First-principles data

According to HSE06, a Ta substitutional on Co in CoSn2 (cobalt distannide) (I4/mcm) (1 in 8) has an energy of substitution of 0.10 eV.

According to r2SCAN, the (010) surface of WSb2S (C2/m) (7.9 Å film) has a vacuum work function of 4.38 eV.

At the PBEsol+D3(BJ) level, a (110) slab of KCuH2 (C2/m) (8.3 Å film) (remark: doubtful: it includes the strain energy of another functional's geometry) shows a γ_surf of 0.68 J/m².

According to MACE-MPA-0 (machine-learned potential), clinopyroxene CaFeGe2O6 has a volume per atom of 12.7 Å3/atom.

According to rVV10, TeAsCl (P63mc) (remark: without LO-TO splitting) has a top zone-centre optical mode of 244 cm-1.

At the PBEsol level, a neutral Nb vacancy in Nb2VO6 (P42/mnm) (36-atom cell) (remark: not the ground state) shows an average DOS within approximately ±0.4 eV of the Fermi level of 0.407 states/eV per atom, a DOS spin polarization near E_F of 65.30 %, a total spin magnetic moment of the cell of 6.921 μB and a highest spin magnetic moment among all atomic sites of 1.323 μB.

At the HSE06 level, Ni substituting for Cu (14-fold site) in WRuCu2Al6 (C2) (1 in 6) shows an average DOS within approximately ±0.4 eV of the Fermi level of 0.349 states/eV per atom.

At the HSE06 level, the neutral Al self-interstitial in Ga3Al3P5Sb (Cm) (36-atom cell, from the pure elements) (remark: doubtful: it includes the strain energy of another functional's geometry) shows an E_form of 3.83 eV.

At the PBEsol level, SrCuGe (P213) shows an average DOS within approximately ±0.4 eV of the Fermi level of 0.482 states/eV per atom.

According to r2SCAN+rVV10, scandium orthoaluminate perovskite has a calculated largest energy gap near the Fermi level of 5.191 eV and a calculated gap between the highest occupied and lowest unoccupied levels of 5.191 eV.

At the r2SCAN+D3(BJ) level, a sheet of SiAsS (P-1) (1 layer) shows an electron affinity (EA) of 3.70 eV.

At the HSE06 level, a Mn substitutional on Rh in ScRh2CoB (P4/mmm) (1 in 12) shows an average DOS within approximately ±0.4 eV of the Fermi level of 0.223 states/eV per atom, a DOS spin polarization near E_F of 1.47 %, a total spin magnetic moment of the cell of 10.58 μB and a highest spin magnetic moment among all atomic sites of 2.855 μB.

At the HSE12 level, the (100) surface of Ga4AlP4As (I-4m2) (3.9 Å film) shows a calculated bandgap of 2.96 eV.

According to r2SCAN+SOC, a neutral S-site vacancy in Zr4P3S (R-3m) (32-atom cell) has an average DOS within approximately ±0.4 eV of the Fermi level of 0.469 states/eV per atom.

At the optB88-vdW level, an As substitutional on S (site 4 of 4) in ordered Hf0.75Zr0.25S2 (C2/m) (12.5% As) shows a calculated gap between the highest occupied and lowest unoccupied levels of 0.000 eV.

According to r2SCAN, a neutral Ge vacancy (site 2 of 2) in ScGe2TaO8 (I-4) (24-atom cell) has a total spin magnetic moment of the cell of 4 μB and a highest spin magnetic moment among all atomic sites of 0.794 μB.

According to r2SCAN, a (100) slab of LaAg2Sn2 (I4/mmm) (6.8 Å film) has a vacuum work function of 3.84 eV.

According to MGGAC, a Cu substitutional on Pd in Nb2Pd (P4/nmm) (1 in 8) has an average DOS within approximately ±0.4 eV of the Fermi level of 0.802 states/eV per atom.

According to SCAN+rVV10, the (010) surface of CsLiCdO2 (P-1) (16.9 Å film) (remark: doubtful: it includes the strain energy of another functional's geometry) has a γ_surf of 0.70 J/m².

At the r2SCAN+SOC level, a Ti substitutional on Hf in ordered Hf0.5Zr0.5As0.5P0.5 (P-3m1) (1 in 8) (remark: doubtful: it includes the strain energy of another functional's geometry) shows an energy of substitution of 0.34 eV.

At the PBEsol level, Ti3Co2Cu (P-3m1) shows an average DOS within approximately ±0.2 eV of the Fermi level of 1.047 states/eV per atom, a DOS spin polarization near E_F of 18.04 % and a highest spin magnetic moment among all atomic sites of 0.517 μB.

Experiment gives ZnSnAs2 (I-42d) a volume of 25.04 Å³/atom (diffraction). According to HSE06, chalcopyrite zinc tin diarsenide has a volume per atom of 25.4 Å3/atom.

At the TASK level, a sheet of ThNI (P4/nmm) (3 layers) shows an ionization potential (IP) of 6.17 eV.

At the HSE06 level, a Pb substitutional on In in In2GaAsSb2 (I-4m2) (1 in 10) shows a calculated gap between the highest occupied and lowest unoccupied levels of 0.000 eV.

According to r2SCAN, a neutral S antisite on the Se site (6-fold site) in Cu2HfSSe2 (P-1) (24-atom cell, from the pure elements) has an E_form of -0.23 eV.

According to revTPSS, the (010) surface of GaAlN2 (Pna21) (15.7 Å film) has an ionization potential (IP) of 5.85 eV.

According to AM05, Cs2H2SSe (P-1) (remark: doubtful: it includes the strain energy of another functional's geometry) has a formation energy of -0.89 eV per atom.

According to r2SCAN, K substituting for La (6-fold site) in La4Ti3O12 (R-3) (1 in 8) has a total spin magnetic moment of the cell of 2 μB and a highest spin magnetic moment among all atomic sites of 0.200 μB.

At the rev-vdW-DF2 level, a sheet of PtSSe (P-3m1) (3 layers) (remark: doubtful) shows an electron affinity (EA) of 4.69 eV.

According to PBEsol, Ta2Mo2C3 (C2/m) has a formation energy of -0.45 eV per atom.

According to PBEsol, Sr5N2S2 (C2/m) has a formation energy of -1.27 eV per atom.

According to HSE06, Zr2RuGa8 (P4/mmm) has an average DOS within approximately ±0.4 eV of the Fermi level of 0.323 states/eV per atom.